Computed values

Q: What does BEEF-vdW give for AlTe (aluminum monotelluride) (space group Fm3̄m)?
A: The D(E) averaged from about 0.2 eV below to about 0.2 eV above EF is 0.463 states/eV per atom and the avg. Fermi velocity vF is 9.431 10⁵ m/s.

Task: estimate the r2SCAN+SOC result for As₄LiPt₃Sr₂ (space group P4̄m2) (in the unit cell of Sr₂Pt₃LiSb₄) (remark: doubtful).
Answer: D(E) averaged from about 0.2 eV below to about 0.2 eV above EF 0.399 states/eV per atom

Task: estimate the BLYP result for Ni (nickel).
Answer: D(E) averaged from about 0.2 eV below to about 0.2 eV above EF 1.679 states/eV per atom, avg. Fermi velocity vF 2.779 10⁵ m/s, spin polarization ratio near the Fermi energy -80.43 % and largest on-site spin moment 0.620 Bohr magnetons
In experiments on it, the ordered moment is 0.62 μB (for Ni, neutron scattering).

Task: estimate the HSE06 result for MnGa4 (space group Im-3m) (+4.5% shear strain between [110] and [001]) (remark: not the ground state).
Answer: D(E) averaged from about 0.2 eV below to about 0.2 eV above EF 0.299 states/eV per atom, spin polarization ratio near the Fermi energy 37.28 %, largest on-site spin moment 1.821 Bohr magnetons, E(ε) − E(0) 5.907 meV per atom and σ_shear 2.681 GPa
Experimentally, unstrained MnGa4 (cubic PtHg4 type, Im-3m) has an ordered moment of 0.8 μB (for Mn, 1.5 K, neutron powder diffraction).

Task: estimate the LDA result for Ge₄Ni₂Pt (space group R3̄m) (+1.2% (0001) biaxial strain).
Answer: D(E) averaged from about 0.2 eV below to about 0.2 eV above EF 0.332 states/eV per atom, E(ε) − E(0) 3.765 meV per atom and average in-plane normal stress (+ tensile, − compressive) 3.339 GPa

Task: estimate the rev-vdW-DF2 result for NbS₆W₂ (space group Cm) (remark: doubtful: the average over energy may be far from the value at the Fermi level itself, and can even change the other way).
Answer: D(E) averaged from about 0.2 eV below to about 0.2 eV above EF 0.347 states/eV per atom

Task: estimate the SOGGA result for Nb2PdTe4 (space group C2/m).
Answer: D(E) averaged from about 0.2 eV below to about 0.2 eV above EF 0.550 states/eV per atom

Q: What does r2SCAN give for Fe3Al2 (space group Fdd2) (-2.4% biaxial strain in the (010) plane, other dimensions held) (remark: doubtful: the average over energy may be far from the value at the Fermi level itself, and can even change the other way)?
A: The D(E) averaged from about 0.2 eV below to about 0.2 eV above EF is 0.516 states/eV per atom.

Q: What does r2SCAN give for Ag₄Cu₅ (space group I4/m)?
A: The D(E) averaged from about 0.2 eV below to about 0.2 eV above EF is 0.299 states/eV per atom.

Q: What does r2SCAN give for RuPdAs (space group F-43m)?
A: The D(E) averaged from about 0.2 eV below to about 0.2 eV above EF is 0.443 states/eV per atom and the avg. Fermi velocity vF is 6.528 10⁵ m/s.

Task: estimate the mBEEF result for Ce₂CuMg₄Pt (space group Amm2) ([100], [010] shear strain component = +3.38%).
Answer: D(E) averaged from about 0.2 eV below to about 0.2 eV above EF 0.745 states/eV per atom, spin polarization ratio near the Fermi energy 36.59 % and largest on-site spin moment 1.040 Bohr magnetons

Q: What does v2-sregTM give for high-temperature cubic Ni₃Sn (at 8 gigapascals)?
A: The D(E) averaged from about 0.2 eV below to about 0.2 eV above EF is 0.664 states/eV per atom and the avg. Fermi velocity vF is 4.873 10⁵ m/s.